Computed values

CeRh3B (space group Pm-3m) by r²SCAN → average volume per atom 14.9 Å3/atom; vs measured: volume 14.56 Å³/atom (diffraction)
TlIn3Br4 (space group Pmmn) by optB86b-vdW → average volume per atom 32.2 Å3/atom